WC gives MoCoSi4 (Cmmm) a volume per atom of 12.8 Å³ per atom.
r2SCAN meta-GGA gives a freestanding sheet of Sb2Se2Te (strained +0.75% along both in-plane axes) an electron effective mass m* of 0.14 m_0.
r2SCAN meta-GGA gives PbTaSe2 (P-6m2) a volume per atom of 24.5 Å³ per atom. Measurements on PbTaSe2 (P-6m2) find a volume of 23.96 Å³/atom (diffraction).
DFT (PBE) predicts that Ge2InSbTe5 (Cm) (+1.5% (100) biaxial strain) has a length of lattice vector a of 13.48 Å, a b of 6.182 Å, a c lattice constant of 9.928 Å, a D_calc of 5.618 g/cm^3, a mean nearest-neighbor separation of 2.810 Å and a min. Ge–1NN distance of 2.739 Å. As measured, unstrained Ge2InSbTe5 (trigonal, P-3m1) has a density of 6.4356 g/cm³ (X-ray density from lattice parameters).
PBE+D3(BJ) gives SnAl2CuO6 (P-3m1) an enthalpy of formation of -1.94 eV/atom.
SCAN predicts that CrCS (Pmn21) (+0.8% biaxial strain in the (001) plane) has a density of states within about 0.2 eV of the Fermi energy of 0.650 states/eV per atom, an energy relative to the unstrained structure of 0.841 meV/atom and a ⟨σ_∥⟩ (tension positive) of 1.513 GPa.
DFT (PBEsol) predicts that CdPbCs2Br6 (P4/mmm) has an enthalpy of formation of -1.38 eV/atom.
DFT (PBEsol) predicts that NaNbO3 (Pnma) has a D_calc of 4.645 g/cm^3, a mean nearest-neighbor separation of 2.063 Å, a length of lattice vector a of 5.522 Å, a b of 7.773 Å, a c lattice constant of 5.460 Å and a mean distance d_avg of the 6 nearest atoms from the Nb site of 1.979 Å. As measured, NaNbO3 (orthorhombic, Pbcm) has a density of 4.55 g/cm³.
DFT (PBEsol) predicts that MoWSi4 (Cmme) (+1% (010) biaxial strain) has a density of states within about 0.4 eV of the Fermi energy of 0.119 states/eV per atom, an energy relative to the unstrained structure of 4.091 meV/atom and a ⟨σ_∥⟩ (tension positive) of 4.916 GPa.
DFT-LDA gives GeSi3O8 (C2/m) a length of lattice vector a of 8.420 Å, a b of 5.451 Å, a c lattice constant of 4.222 Å, a D_calc of 4.883 g/cm^3, a mean nearest-neighbor separation of 1.771 Å and an angle β between the conventional lattice vectors a and c of 90.41 degrees.
r2SCAN meta-GGA gives Cu2Ni2Co (R3m) a total magnetic moment per atom of 0.59 Bohr magnetons per atom.
PET-OMat-S+D3(BJ) (machine-learned potential) predicts that TaGaC2 (P6_3mc) (constrained to the GaVC2 lattice) has a lowest ω_opt(Γ) (< 0 if imaginary) of 37.42 cm-1.
r2SCAN meta-GGA predicts that Mg2SSe (P4/mmm) (+0.75% uniaxial strain parallel to [110]) has a volume per atom of 19.0 Å³ per atom.
DFT-LDA gives Fe3CoMnNi (P4mm) an enthalpy of formation of -0.03 eV/atom.
HSE06@PBE predicts that Ca2Ta2O7 (Fd-3m) (-0.75% biaxial strain in the (111) plane) has a theoretical E_g of 4.31 eV.
r2SCAN meta-GGA predicts that Pb2SSe (P4/nmm) (+1.5% biaxial strain in the (001) plane, other dimensions held) has an electron effective mass m* of 0.17 m_0.